## (100)-oriented Sr<sub>4</sub>Bi<sub>2</sub>O surface (I4mm), t<sub>film</sub> = 7.5 Å
LDA results
calculated band gap E<sub>g</sub>: 0.00 eV

## Li2BaSrSb2 (P-3m1), (11-20) surface, 9.7 Å film
TASK results
E<sub>vac</sub> − E<sub>CBM</sub>: 1.04 eV

## BaZrPd<sub>2</sub>Sb<sub>2</sub> (P-3m1)
HSE results
remark: doubtful: it includes the strain energy of another functional's geometry
formation enthalpy: -1.09 eV/atom

## Bi<sub>2</sub>Sb<sub>4</sub>S<sub>2</sub>Te<sub>7</sub> (P3m1), neutral Sb vacancy (site 3 of 4), 45-atom simulation cell
HSE06+D3(BJ) results
calculated largest E<sub>g</sub> near the Fermi energy: 0.453 eV

## BaLaNO (Pmc2<sub>1</sub>), neutral N self-interstitial, pure-element reservoirs, 32-atom supercell
MS0 results
remark: doubtful: it includes the strain energy of another functional's geometry
formation enthalpy: 0.37 eV

## Y<sub>3</sub>Cu<sub>2</sub>Ga<sub>7</sub> (R-3m), neutral B interstitial, 48-atom simulation cell
r²SCAN results
greatest distance moved by any host atom: 0.633 Å

## RhPtPd6 (P4/mmm), neutral Rh vacancy, 32-atom cell, from the pure elements
r2SCAN+rVV10 results
formation enthalpy: 1.09 eV

## AlIn<sub>2</sub>Si<sub>3</sub>C<sub>3</sub>N<sub>3</sub> (P31m)
PBE0 results
mixing energy relative to AlSiCN and InSiCN in the P3m1 structure: -11.53 meV per atom

## Mg<sub>9</sub>AgIn<sub>2</sub> (P4/mmm), Hg atom occupying an In lattice site, 1 out of 8
r²SCAN results
a: 4.386 Å
unit-cell edge length c: 13.29 Å
average distance from the impurity site to the 12 nearest atoms: 3.112 Å
relative change in volume per atom: -0.586 %

## InAl<sub>5</sub>P<sub>4</sub>Sb<sub>2</sub> (P3m1), Te atom occupying a Sb lattice site (next to 1 Al and 3 In), 1 out of 6
HSE results
remark: doubtful: it includes the strain energy of another functional's geometry
substitutional energy: 0.07 eV

## (001)-oriented Ni<sub>8</sub>Ga<sub>2</sub>Sb surface (C2/m), t<sub>film</sub> = 16.4 Å
PET-OMat-S (machine-learned potential) results
surface energy γ: 1.94 J/m^2

## (10-10)-oriented Be<sub>3</sub>N<sub>2</sub> surface (P6<sub>3</sub>/mmc), t<sub>film</sub> = 7.4 Å
r2SCAN+D3(BJ)-ATM results
calculated band gap E<sub>g</sub>: 3.24 eV
experimental value: Be3N2 (Ia-3): band gap 3.8 eV (film, ellipsometry)